Calculated properties

| Formula | Symmetry | Case | Method | Remark | Result | experiment |
|---|---|---|---|---|---|---|
| YGaO2S | P4mm | - | r2SCAN meta-GGA | - | lowest Γ-point phonon frequency excluding acoustic modes (imaginary reported as negative) 167.4 cm⁻¹; directionally averaged lattice thermal conductivity κL at room temperature 15.51 W/(m·K); κL (⊥ c, 300 K) 17.33 W/(m·K); κL along the c axis at room temperature 11.86 W/(m·K); average lattice thermal conductivity of the isotopically pure crystal at room temperature 15.58 W/(m·K) | - |
| intermetallic BaIr2Cd | R-3m | - | WC | doubtful | mean carrier speed at the Fermi energy 2.782 10⁵ m/s | - |
| Be3Zn5S5Se3 | P3m1 | - | DFT (PBEsol) | - | Debye temperature from elastic constants 369.7 K | - |
| Mg2Bi2S4IBr | Cm | - | HSE06 hybrid DFT | doubtful | reciprocal of the direction-averaged inverse hole effective mass 1.150 mₑ | - |
| Mg3Cu3S4Te2 | P3m1 | under 4 GPa | DFT (PBEsol) | - | computed Eg 0.00 eV | - |
| indium antimonide (In2Sb) | P6_3/mmc | - | rVV10 | - | mean density of states in a window of roughly ±0.4 eV centred on EF 0.433 states/eV per atom | - |
| calcium zinc copper germanide (CaZnCuGe2) | I-4m2 | - | DFT (PBEsol) | - | mean density of states in a window of roughly ±0.2 eV centred on EF 0.195 states/eV per atom; polycrystalline shear modulus in the Voigt-Reuss-Hill approximation 46.26 GPa; Hill Young's modulus EH 116.0 GPa; elastic constant C11 151.7 GPa; elastic constant C12 29.51 GPa; elastic constant C13 46.48 GPa | - |
| CaTa2O6 | P4/mmm | on the lattice of SrTa2O6 | r2SCAN meta-GGA | - | avg. NN distance rNN 2.049 Å; mean distance d_avg of the 12 nearest atoms from the Ca site 2.709 Å | - |
| intermetallic Ni2PtPd | P4/mmm | - | EAM (force field) | - | K0 198 GPa | - |
| ordered Hg0.2Zn0.8S | I-4 | -0.8% isotropic strain within the (001) plane | r2SCAN meta-GGA | - | unit-cell parameter a 8.601 Å; unit-cell edge length c 5.555 Å; crystal density 5.030 g cm⁻³; avg. NN distance rNN 2.352 Å; minimum first-shell coordination distance d_min of Zn 2.329 Å; longest Zn–X distance (X = first-shell neighbor) 2.341 Å | - |
| Sn4Si3C | P3m1 | +0.75% isotropic strain within the (0001) plane | r2SCAN meta-GGA | without LO-TO splitting | maximum zone-center phonon frequency (no LO-TO splitting) 540 cm⁻¹ | - |
| CdAt2 | I-42d | - | LAK | doubtful: it includes the strain energy of another functional's geometry | formation energy per atom -0.89 eV/atom | - |
| intermetallic NiRuAl2 | I-4m2 | - | HSEsol | - | computed Eg 0.00 eV | - |
| Ta2Si | I4/mcm | -2.4% biaxial strain in the (110) plane | DFT (PBEsol) | - | mean density of states in a window of roughly ±0.2 eV centred on EF 0.536 states/eV per atom; E(ε) − E(0) 25.83 meV atom⁻¹; average of the two in-plane principal stresses (tension taken as positive) -11.43 GPa | - |
| BaAuGe3 | I4mm | - | HSE06 hybrid DFT | - | lowest Γ-point phonon frequency excluding acoustic modes (imaginary reported as negative) 78.84 cm⁻¹ | - |
| YAlO3 | R-3 | - | DFT (PBEsol) | - | K0 178 GPa | YAlO3 (Pnma): bulk modulus 192 GPa (isothermal equation of state from diffraction to 8.8 GPa) |
| intermetallic BaAgAl2 | R-3m | - | AM05 | - | cell volume per atom 26.1 Å^3/atom | - |
| intermetallic TaW4 | I4/mmm | - | PET-OMAD-S (machine-learned potential) | - | cell volume per atom 16.0 Å^3/atom | - |
| intermetallic Ca3Cd2 | Immm | - | PET-OMAD-S (machine-learned potential) | without LO-TO splitting | maximum zone-center phonon frequency (no LO-TO splitting) 183 cm⁻¹ | - |
| ordered ZnSe0.2Te0.8 | I-4 | - | r2SCAN meta-GGA | without LO-TO splitting | maximum zone-center phonon frequency (no LO-TO splitting) 200 cm⁻¹ | - |
| intermetallic Pd3Sn | Pmmn | - | PET-MAD-S 1.6 (machine-learned potential) | - | lowest Γ-point phonon frequency excluding acoustic modes (imaginary reported as negative) 51.39 cm⁻¹ | - |
| intermetallic YPt2Cu3 | Imm2 | - | DFT (PBEsol) | - | lowest Γ-point phonon frequency excluding acoustic modes (imaginary reported as negative) 63.49 cm⁻¹; λe-ph 0.178; average distance an electron travels between collisions at room temperature 14.07 nm | - |
| barium gold arsenide (Ba2AuAs) | R-3m | - | PET-OMat-S (machine-learned potential) | - | K0 22 GPa | - |
| ZrTi2SSe5 | P3m1 | - | rVV10 | - | K0 38 GPa | - |